DFT results

[hybrid DFT (HSE06)] SnPbC3Si3 (space group Pm): V/N = 15.7 A^3/atom
[MACE-MPA-0 (machine-learned potential)] La3Ni2Au (space group P4/mmm): V/N = 24.0 A^3/atom
[DFT (r2SCAN)] Mg3ZnSeTe3 (space group R3m): V/N = 30.5 A^3/atom
[SCAN] ZrFeIrIn (space group F-43m): V/N = 16.0 A^3/atom
[DFT (r2SCAN)] Sc4SiSe3 (space group I4/mmm), -1% [100] uniaxial strain: V/N = 20.3 A^3/atom
[hybrid DFT (HSE06)] CsLiGeF6 (space group P312): V/N = 17.1 A^3/atom
[HISS] Ga2C (space group P63/mmc): V/N = 13.4 A^3/atom
[DFT (r2SCAN)] VRu2Zn (space group Fm-3m), at 10 GPa: V/N = 12.8 A^3/atom
[PET-OMAD-S (machine-learned potential)] W2Mo4RuIr (space group Pmmm): V/N = 15.1 A^3/atom
[SevenNet-0 (machine-learned potential)] open-framework Si (Si24), ε_biax = -1% in the (010) plane: V/N = 21.8 A^3/atom [measured: unstrained Si (Fd-3m): volume = 20.02 Å³/atom (diffraction)]
[DFT (PBEsol)] TaNb2Cr2Mo (space group Cmmm), ε_biax = -2.4% in the (010) plane: V/N = 14.7 A^3/atom
[DFT (PBEsol)] Ga4N3As (space group Pmm2): V/N = 13.6 A^3/atom
[DFT (r2SCAN)] Mg4Sc4ZnAg (space group Cmmm): V/N = 21.7 A^3/atom
[hybrid DFT (HSE06)] Ni2TaPO7 (space group Cm) (remark: not the ground state): V/N = 12.0 A^3/atom
[SCAN+rVV10] ZrNH (space group F-43m): V/N = 10.4 A^3/atom
[hybrid DFT (HSE06)] HfFeIrIn (space group F-43m), +2.4% biaxial strain in the (110) plane: V/N = 16.5 A^3/atom
[hybrid DFT (HSE06)] Ga3AsSb2 (space group P3m1), P = 6 GPa: V/N = 24.7 A^3/atom
[DFT (PBEsol)] Sr2Ca2Cd2P2BiSb (space group Cm): V/N = 27.8 A^3/atom
[rev-vdW-DF2] Ag2InSnSb2 (space group R3m): V/N = 26.9 A^3/atom
[MS-PBEl] Hf2V2C3N (space group Pmmm): V/N = 10.8 A^3/atom
[HSE06+D3(BJ)] MgV2O2F8 (space group C2/m): V/N = 14.0 A^3/atom
[vdW-DF-cx] Ba4LiZn (space group P4/mmm): V/N = 42.7 A^3/atom
[hybrid DFT (HSE06)] W4NbC5 (space group Amm2): V/N = 10.5 A^3/atom
[DFT (PBEsol)] VCrPt4 (space group Pmmm): V/N = 14.0 A^3/atom
[r²SCAN+SOC] RbNaCdF6 (space group P312): V/N = 19.0 A^3/atom
[rVV10] 1T-HfTe2 (space group P-3m1): V/N = 31.6 A^3/atom
[DFT (PBEsol)] ordered Cs0.25K0.75H (space group I4/mmm), ε_biax = +1.6% in the (001) plane: V/N = 25.3 A^3/atom
[MACE-MPA-0 (machine-learned potential)] BaPAs (space group P21/m) (remark: doubtful: it relaxed to a cell whose proportions differ from the given one's by over 8%): V/N = 28.1 A^3/atom
[DFT (PBEsol)] TaNb3PN3 (space group Cm): V/N = 11.9 A^3/atom
[r²SCAN+D3(BJ)] LuAlBr6 (space group C2): V/N = 30.1 A^3/atom
[MACE-MPA-0 (machine-learned potential)] CuAgAl2S2Se2 (space group P1): V/N = 22.0 A^3/atom
[hybrid DFT (HSE06)] hcp Fe (space group P63/mmc), +1.5% biaxial strain in the (11-20) plane: V/N = 9.8 A^3/atom [measured: unstrained Fe (Im-3m): volume = 11.84 Å³/atom (diffraction)]